DFT results

alpha-quartz GeO2 (space group P3121, #152) by r2SCAN meta-GGA → calculated direct band gap 4.19 eV; vs experiment: band gap = 6.6 eV (hexagonal, quartz type)
B4C (space group Cm, #8) by PBE0 → calculated direct band gap 4.86 eV; vs experiment: B4C (R-3m): band gap = 2.09 eV (optical measurements)
CsPbI2Br (space group Pnma, #62), structure from r2SCAN with the rVV10 vdW correction by G₀W₀@PBE → calculated direct band gap 2.99 eV
Li2BeF4 (space group R-3) by rVV10 → calculated direct band gap 7.35 eV
α-BeO, with r2SCAN cell and atomic positions by HSE06 with spin-orbit coupling → calculated direct band gap 9.57 eV; vs experiment: band gap = 10.6 eV (wurtzite)
Li2O (space group Fm-3m, #225), with r2SCAN cell and atomic positions by GLLB-SC → calculated direct band gap 9.29 eV
rock-salt VO, based on the r²SCAN + U crystal structure by PBEsol-1/2 → calculated direct band gap 0.66 eV
olivine-type Cd2GeO4, with r2SCAN cell and atomic positions by B3LYP → calculated direct band gap 3.11 eV
hexagonal LiIO3 by revPBE → calculated direct band gap 4.06 eV
CdSb (space group Pbca, #61), structure from r2SCAN with the rVV10 vdW correction by G₀W₀@r²SCAN, plus r²SCAN's shift by spin-orbit coupling → calculated direct band gap 0.71 eV
defect chalcopyrite HgGa2S4 (space group I-4), on the r2SCAN structure by HSE06 with spin-orbit coupling → calculated direct band gap 2.63 eV; vs experiment: smallest direct gap = 2.84 eV
antigorite (Mg48Si34O85(OH)62) by HSE06+D3 → calculated direct band gap 6.39 eV
BiCu3O2(SeO3)2Cl (space group Pmmn) by r²SCAN+rVV10 → calculated direct band gap 1.25 eV
CsTa3O6(SeO3)2 (space group P-3m1) by r2SCAN meta-GGA → calculated direct band gap 3.14 eV
B1 RbCl, structure from r2SCAN with the rVV10 vdW correction by QSGW → calculated direct band gap 9.60 eV; vs experiment: band gap = 8.2 eV (rocksalt, 80 K, direct, Γ15(3/2)-Γ1 interband threshold, optical absorption)
Pb2Nb2O3(SeO3)4 (space group C2/c, #15) by DFT (PBEsol) → calculated direct band gap 2.64 eV
orthorhombic Ru2Si3 by rVV10 → calculated direct band gap 0.60 eV; vs experiment: band gap = 1.08 eV (orthorhombic, resistivity vs temperature)
thenardite (Na2SO4) by HSE06+D3 → calculated direct band gap 7.32 eV
CaZn2N2 (space group P-3m1, #164), with r2SCAN cell and atomic positions by G₀W₀@r²SCAN → calculated direct band gap 1.93 eV; vs experiment: band gap = 1.9 eV (crystalline CaZn2N2, powder, 300 K, optical absorption)
palmierite-type Ba3V2O8 by r²SCANh → calculated direct band gap 5.32 eV; vs experiment: band gap = 3.8 eV (powder, diffuse reflectance)
SrMg3SiN4 (space group I41/a, #88) by optB88-vdW → calculated direct band gap 2.96 eV
chalcopyrite AgAlSe2, with r2SCAN cell and atomic positions by DD-RSH-CAM with spin-orbit coupling → calculated direct band gap 2.85 eV; vs experiment: band gap = 2.55 eV
Mn2ZnAs2 (space group P-3m1, #164), with r2SCAN cell and atomic positions by HISS → calculated direct band gap 1.50 eV
RuIn3 (space group P42/mnm, #136), with r2SCAN cell and atomic positions by G₀W₀@r²SCAN → calculated direct band gap 0.92 eV
Bi2ZnB2O7 (space group Pba2, #32) by B3LYP → calculated direct band gap 4.36 eV
1T-PtS2 (space group P-3m1), on the r2SCAN+rVV10 structure by HISS → calculated direct band gap 2.04 eV
rock-salt SrO (space group Fm-3m, #225) by HSE06+D3 → calculated direct band gap 4.85 eV; vs experiment: smallest direct gap = 5.79 eV (NaCl structure, 2 K, at X)
RbTi2(PO4)3 (space group R-3c, #167) by HSE06 hybrid DFT → calculated direct band gap 4.49 eV
CsTbCdSe3 (space group Cmcm, #63), structure from r2SCAN with the rVV10 vdW correction by DD-r²SCANH (remark: 4f levels left out) → calculated direct band gap 3.77 eV; vs experiment: band gap = 2.6 eV (single crystal, (001) face)
defect chalcopyrite ZnGa2S4 (space group I-4, #82), with r2SCAN cell and atomic positions by DD-r²SCANH with spin-orbit coupling → calculated direct band gap 4.07 eV
orthorhombic BaBr2, structure from r2SCAN with the rVV10 vdW correction by DD-RSH-CAM with spin-orbit coupling → calculated direct band gap 6.48 eV
rock-salt BaTe (space group Fm-3m, #225), structure from r2SCAN with the rVV10 vdW correction by B3LYP → calculated direct band gap 3.20 eV